{"compound": "gadolinium ferroborate", "space_group": "R32, No. 155", "method": "DFT (LDA)", "isotropic shear modulus [GPa]": 45.8, "isotropic Young's modulus [GPa]": 127, "isotropic Poisson's ratio": 0.383, "elastic constant C11 [GPa]": 317, "elastic constant C12 [GPa]": 201, "elastic constant C13 [GPa]": 116}
{"compound": "1:2 ordered perovskite barium magnesium tantalum oxide", "system": "based on the r2SCAN crystal structure", "method": "G₀W₀@r2SCAN", "calculated least direct gap [eV]": 5.69}
{"compound": "double perovskite barium magnesium tungstate", "method": "PBE0", "calculated band gap [eV]": 5.18}
{"compound": "manganous sulfate", "space_group": "Cmcm, No. 63", "method": "r2SCAN+rVV10", "remark": "in its own antiferromagnetic order", "net moment [μB per atom]": 0.00}
{"compound": "alpha-stannous selenide", "space_group": "Pnma, No. 62", "measured": "electronic permittivity 18 (single crystal, along b, 295 K, far-infrared reflectance)", "method": "DFT-PBEsol", "electronic permittivity": 24.5}
{"compound": "AlB2-type VB2", "space_group": "P6/mmm", "method": "r2SCAN+rVV10", "elastic constant C33 [GPa]": 520, "elastic constant C44 [GPa]": 239, "elastic constant C66 [GPa]": 300}
{"compound": "GdS₃Sc", "space_group": "Pnma, No. 62", "method": "rVV10", "spin moment of Gd [μB]": 6.88}
{"compound": "FeLa₄S₁₀Sb₂", "space_group": "Pbcm, No. 57", "method": "DFT (LDA)", "remark": "in its own antiferromagnetic order", "net moment [μB per atom]": 0.00}
{"compound": "BaMn₂Sb₂", "space_group": "I4/mmm, No. 139", "measured": "ordered moment 3.83 μB (tetragonal ThCr2Si2-type, single crystal, for Mn, 6 K, single-crystal neutron diffraction)", "method": "SCAN", "spin moment of Mn [μB]": 4.12}
{"compound": "CdCl2-type cobaltous chloride", "measured": "volume 21.09 Å³/atom (diffraction)", "method": "DFT-r2SCAN", "volume [Å³ per atom]": 21.8}
{"compound": "Cs₂In₂O₁₆Te₆", "space_group": "P1̄, No. 2", "system": "based on the r2SCAN crystal structure", "method": "HLE17", "calculated band gap [eV]": 3.60}
{"compound": "B2 titanium nickelide", "space_group": "Pm3̄m, No. 221", "measured": "formation enthalpy -15.9 kcal/mol (CsCl type, 298 K)", "method": "optB86b-vdW", "energy of formation [eV per atom]": -0.37}
{"compound": "zinc-blende CdS", "space_group": "F-43m", "method": "DFT-r2SCAN", "elastic constant C33 [GPa]": 72.7, "elastic constant C44 [GPa]": 25.8, "elastic constant C66 [GPa]": 25.8}
{"compound": "rhombohedral antimony(III) iodide", "space_group": "R3̄, No. 148", "measured": "formation enthalpy -100 kJ/mol, or -0.26 eV per atom (at 298 K)", "method": "OFR2", "energy of formation [eV per atom]": -0.34}
{"compound": "indium(II) telluride", "space_group": "Fm3̄m, No. 225", "measured": "InTe (I4/mcm): formation enthalpy -71.2 kJ/mol (298.15 K, direct synthesis in a calorimetric bomb)", "method": "BLYP", "energy of formation [eV per atom]": -0.31}
{"compound": "cubic titanium(IV) bromide", "measured": "formation enthalpy -616.7 kJ/mol, or -1.278 eV/atom (298 K)", "method": "B3LYP", "remark": "it relaxed far from the starting structure", "energy of formation [eV per atom]": -1.48}
{"compound": "trithorium tetranitride", "space_group": "R3̄m, No. 166", "measured": "formation enthalpy -1315 kJ/mol (298.15 K, National Bureau of Standards evaluation of thermochemical measurements)", "method": "DFT-r2SCAN", "energy of formation [eV per atom]": -1.84}
{"compound": "rhombohedral cesium trichlorogermanate", "space_group": "R3m, No. 160", "method": "DFT (LDA)", "lattice constant a [Å]": 7.276, "lattice constant c [Å]": 8.924}
{"compound": "AuLa", "space_group": "Pnma, No. 62", "measured": "a = 7.605 Å (single crystal, 295 K, single-crystal X-ray diffraction, on the paper's own axes)", "method": "BLYP", "lattice constant a [Å]": 7.806, "lattice constant b [Å]": 4.980, "lattice constant c [Å]": 6.119}
{"compound": "B2 cobalt monoaluminide", "space_group": "Pm3̄m, No. 221", "measured": "Young's modulus 300 GPa", "method": "MS2", "isotropic shear modulus [GPa]": 135, "isotropic Young's modulus [GPa]": 318, "isotropic Poisson's ratio": 0.179, "elastic constant C11 [GPa]": 308, "elastic constant C12 [GPa]": 93.4, "elastic constant C13 [GPa]": 93.4}
{"compound": "AlB2-type hafnium diboride", "space_group": "P6/mmm, No. 191", "measured": "bulk modulus 282 GPa (powder, radial X-ray diffraction under pressure)", "method": "RPBE", "bulk modulus [GPa]": 239}
{"compound": "B3 beryllium selenide", "measured": "a = 5.139 Å (sphalerite, 298 K)", "method": "DFT-PBEsol", "lattice constant a [Å]": 5.138}
{"compound": "lutetium sesquioxide", "space_group": "Ia3̄, No. 206", "measured": "a = 10.391 Å", "method": "rev-vdW-DF2", "lattice constant a [Å]": 10.361}
{"compound": "Ba₂CoO₆W", "space_group": "Fm3̄m, No. 225", "measured": "volume 13.33 Å³/atom (diffraction)", "method": "RPBE", "volume [Å³ per atom]": 14.0}